Simulation summary

L10 FeNi (#123), (110) slab, 8.7 Å thick / DFT (r2SCAN) / magnetic moment: 1.8 Bohr magnetons per atom
CoRu (#166), (11-20) slab, 7.7 Å thick / DFT (PBEsol) (remark: not the ground state; doubtful) / magnetic moment: 0.7 Bohr magnetons per atom
L10 CuNi (P4/mmm) / RPBE (remark: doubtful) / magnetic moment: 0.1 Bohr magnetons per atom
corundum-type vanadium(III) oxide / WC / magnetic moment: 0.5 Bohr magnetons per atom
quaternary Heusler VFeCoAl (F-43m), (110) surface, 8.0 Å film / DFT (r2SCAN) (remark: doubtful) / magnetic moment: 0.3 Bohr magnetons per atom
Ga3PtEu (#42) / PBEsol+U / magnetic moment: 1.4 Bohr magnetons per atom
L12 Fe3Pd (Pm-3m), (111) surface, 6.5 Å film / WC / magnetic moment: 2.3 Bohr magnetons per atom
face-centered cubic cobalt, (001) slab, 7.0 Å thick / DFT (PBE) / magnetic moment: 1.7 Bohr magnetons per atom
ferric oxychloride (#59), 2D sheet, 3 monolayers / DFT (r2SCAN) (remark: not the ground state) / magnetic moment: 1.7 Bohr magnetons per atom
Ni, (0001) film, about 10 Å thick, with Cu for the outermost Ni / DFT (PBEsol) / magnetic moment: 0.3 Bohr magnetons per atom
ZnCo2MnF8 (#6) / PBE+U / magnetic moment: 0.9 Bohr magnetons per atom
AgCo (#166), (11-20) slab, 6.7 Å thick / DFT (PBEsol) / magnetic moment: 0.9 Bohr magnetons per atom
V3TiO8 (#71) / hybrid DFT (HSE06) / magnetic moment: 0.2 Bohr magnetons per atom
FeMnLa2Si2 (#115) / DFT (PBE) / magnetic moment: 0.3 Bohr magnetons per atom
NiCoFe2 (#8), (010) slab, 6.3 Å thick / DFT (LDA) / magnetic moment: 2.0 Bohr magnetons per atom
NbV2SnO8 (Immm) / hybrid DFT (HSE06) / magnetic moment: 0.2 Bohr magnetons per atom
Mn2PdAgAs2 (#115), (001) slab, 13.0 Å thick / DFT (PBEsol) (remark: not the ground state) / magnetic moment: 1.4 Bohr magnetons per atom
Ni2Pt, (110)-oriented film, approx. thickness: 8 Å, orientation: {100} (parent cubic basis) / DFT (PBEsol) / magnetic moment: 0.5 Bohr magnetons per atom
EuSrSi2Ge2 (#44) / DFT (r2SCAN) / magnetic moment: 1.1 Bohr magnetons per atom
PtCo, (001)-oriented film, slab thickness ca. 9 Å, Miller indices {311} in the underlying cubic lattice, Pd substitution at the outermost Pt positions / DFT (PBEsol) / magnetic moment: 1.1 Bohr magnetons per atom
AuNi (#12) / DFT (PBEsol) / magnetic moment: 0.2 Bohr magnetons per atom
Cu3Mn9CN2 (#164) / DFT (PBEsol) (remark: doubtful) / magnetic moment: 1.2 Bohr magnetons per atom
Cu2Sb-type diiron arsenide, (100) slab, 3.7 Å thick / DFT (PBE) / magnetic moment: 1.6 Bohr magnetons per atom
Ni3Fe2Mn (#47) / DFT (PBE) / magnetic moment: 1.5 Bohr magnetons per atom
D022 Ni3Cr, (100) slab, 6.9 Å thick / DFT (PBE) (remark: not the ground state) / magnetic moment: 0.4 Bohr magnetons per atom
GaCrS2Br2 (#25), 2D sheet, 2 monolayers / DFT (PBE) / magnetic moment: 0.5 Bohr magnetons per atom
VZrSe4 (#7) / DFT (r2SCAN) / magnetic moment: 0.2 Bohr magnetons per atom
Ni3Co (#194), (0001) slab, 6.0 Å thick / DFT (LDA) / magnetic moment: 0.9 Bohr magnetons per atom
NiCoFe (#10) / DFT (PBE) / magnetic moment: 1.6 Bohr magnetons per atom; vs observed: Fe0.333Co0.333Ni0.333 (alloy, Fm-3m): saturation moment per atom 1.702 μB (5 K, SQUID magnetometry)
PdPtFe2 (#47), (110) slab, 6.5 Å thick / DFT (PBEsol) / magnetic moment: 1.7 Bohr magnetons per atom
chromium(III) bromide, 2D sheet / hybrid DFT (HSE06) / magnetic moment: 0.8 Bohr magnetons per atom
ZnVF5 (C2/c) / DFT (r2SCAN) / magnetic moment: 0.3 Bohr magnetons per atom